* cubic Y2Mn2Se7 [#227]: r2SCAN meta-GGA (remark: not the ground state) net magnetization 0.57 μB/atom
* orthorhombic MgCuCrO4 [#62]: PBE+U net magnetization 0.14 μB/atom
* Ti3TaO8 [P2/m], on the lattice of Ti3VO8: DFT-LDA net magnetization 0.00 μB/atom
* rhombohedral Cr2Te3 [#148], +3.6% uniaxial strain along [0001]: r2SCAN+rVV10 net magnetization 0.02 μB/atom [measured: unstrained CrTe1.5 (alloy, P-31c): saturation moment per atom 0.72 μB (5 K, magnetisation isotherm)]
* L12 Fe3Ga: DFT (PBE) net magnetization 1.75 μB/atom
* hexagonal Co2CO [#187]: HSE06 hybrid DFT net magnetization 0.55 μB/atom
* trigonal SnReS4 [#156]: DFT (PBEsol) net magnetization 0.13 μB/atom
* cubic EuNiGa3 [#221]: PBE+U net magnetization 0.47 μB/atom
* CsFe3F10 [Pma2]: PBE+U net magnetization 0.00 μB/atom
* tetragonal Gd2AuGa7 [#99]: PBE+U net magnetization 0.00 μB/atom
* α-CoI2 [#164]: LDA (VWN) (remark: not the ground state) net magnetization 0.93 μB/atom
* CsMn2B2 [I4/mmm], on the lattice of CsMn2P2: DFT (PBE) net magnetization 0.73 μB/atom
* rhombohedral CoCu [#166]: WC net magnetization 0.76 μB/atom
* cubic Ru3O4 [#227]: DFT (PBEsol) net magnetization 0.08 μB/atom
* rhombohedral CrTiCN [#160], -3% biaxial strain in the (0001) plane, other dimensions held: optB88-vdW (remark: doubtful) net magnetization 0.21 μB/atom
* AgAuNi2F6 [Cmcm]: r2SCAN meta-GGA net magnetization 0.00 μB/atom
* tetragonal TiCo2Ta [#123]: DFT (PBEsol) (remark: not the ground state; doubtful) net magnetization 0.42 μB/atom
* hcp Ni: r2SCAN meta-GGA net magnetization 0.68 μB/atom [measured: Ni (fcc, Fm-3m): saturation moment per atom 0.604 μB]
* tetragonal Na2MnGeS4 [#121]: DFT-LDA net magnetization 0.00 μB/atom
* cubic K2InCoF6 [#225]: DFT-LDA net magnetization 0.23 μB/atom
* tetragonal Zr2CrB2 [#127], +3% biaxial strain in the (001) plane, other dimensions held: DFT (PBE) (remark: not the ground state) net magnetization 0.22 μB/atom
* cubic YNiBi [#216], on the lattice of YPtBi: LDA (VWN) net magnetization 0.00 μB/atom
* B2 CoFe, +3% uniaxial strain along [111], other dimensions held: DFT (PBEsol) net magnetization 2.25 μB/atom [measured: unstrained CoFe (Pm-3m): saturation moment per atom 2.5 μB (0 K)]
* tetragonal V5Ni4Si4 [#87]: DFT (PBE) net magnetization 0.00 μB/atom